[r2SCAN meta-GGA] SrO6Br2 in C2/c, on the lattice of BaO6Br2: average nearest-neighbor distance = 1.775 angstrom, average Sr-site bond length (10 nearest neighbors) = 2.827 angstrom
[r2SCAN meta-GGA] rock salt lanthanum nitride in Fm-3m, under 9 GPa pressure (remark: doubtful: the k-mesh, or the interpolation on it, may be too coarse): volume per atom = 18 Å3/atom [expt.: LaN (Fm-3m) at ambient pressure: volume = 18.50 Å³/atom (diffraction)]
[PET-OMat-S (machine-learned potential)] CeFe2Ga3 in P6/mmm: maximum zone-centre phonon frequency ω_max of the modelled cell = 304.3 cm⁻¹
[vdW-DF2] C15H15N3O2 in P-1, under 4 GPa pressure: calculated VBM–CBM gap = 1.1 eV
[vdW-DF3-opt1] ordered Hf0.2Zr0.8SeTe in P3m1, uniaxial strain ∥ [1-100]: +3%: near-Fermi-level density of states (DOS, window half-width ≈ 0.4 eV) = 0.288 states/eV per atom
[GGA-PBEsol] Cd2SnS3 in P-3m1: compression modulus = 76 GPa
[B1WC] ordered In0.6Ga0.4Sb0.2As0.8 in Cm: calculated smallest valence-to-conduction band gap at the same k-point = 0.164 eV
[GGA-PBEsol] Cd2SSe in P4/mmm: calculated VBM–CBM gap = 0.0 eV
[HSE06+D3] CH3N3O2Se in P-1, ε_biax = +1.6% in the (010) plane: volume per atom = 12 Å3/atom
[HISS+SOC] GaAl3P3Bi in R3m: calculated VBM–CBM gap = 0.8 eV
[GGA-PBEsol] HfSi5N8 in F-43m: lowest zone-centre optic mode frequency (negative when imaginary) = 194.8 cm⁻¹, average electronic part of the relative permittivity = 6.198, mean long-wavelength refractive index = 2.490, birefringence n_∥ − n_⊥ relative to the optic axis = 0.000
[HSE06+D3] C4H4Cl2HgN2O in P21/c, under 3 GPa pressure: conduction-band effective mass = 1.58 m_e
[r²SCAN+D3(BJ)] CaZnAsI in R-3m, [1-100]–[0001] shear strain: +1.8%: average nearest-neighbor distance = 2.790 angstrom, minimum first-shell distance around Zn = 2.539 angstrom, first-shell Zn bond distance (max.) = 2.569 angstrom
[EAM (force field)] Ni3Co7 in C2/m: compression modulus = 179 GPa
[OFR2] BaSbAsO6 in P-31m: conduction-band effective mass = 0.55 m_e
[PBEsol+D3(BJ)] LiSeAsS in Cm, ε_biax = +1% in the (100) plane (remark: doubtful): harmonic average of the effective mass of holes over crystal directions = 0.340 m_e
[r2SCAN meta-GGA] Al3IrO in R-3c: ΔH_f = -1.0 eV atom⁻¹
[HSE12] RbZn4P3 in R-3m, constrained to the KZn4P3 lattice: calculated smallest valence-to-conduction band gap at the same k-point = 1.498 eV
[r2SCAN meta-GGA] Cd4HfSiO8 in P2/m: volume per atom = 12 Å3/atom
[r2SCAN meta-GGA] Sn3Ge7Si6 in R3m: a-axis length = 4.071 angstrom, c = 79.82 angstrom, ρ_calc = 4.493 g/cm³, average nearest-neighbor distance = 2.455 angstrom
[r2SCAN meta-GGA] Cs3Tl2GaO6 in C2/m, ε_biax = -0.75% in the (010) plane: total energy per atom referenced to zero strain = 0.854 meV/atom, mean in-plane stress (negative in compression) = -0.944 GPa
[HSE06 hybrid DFT] Mo5Ge3 in I4/mcm, uniaxial strain ∥ [110]: -0.75%: calculated VBM–CBM gap = 0.0 eV [expt.: unstrained Mo5Ge3 (I4/mcm): band gap = 0 eV (metallic, no gap)]
[GGA-PBEsol] Ba2HfO4 in I4/mmm, ε_biax = +0.5% in the (110) plane: static relative permittivity = 33
[SG4] MgB2GeN4 in I-42m: static relative permittivity = 11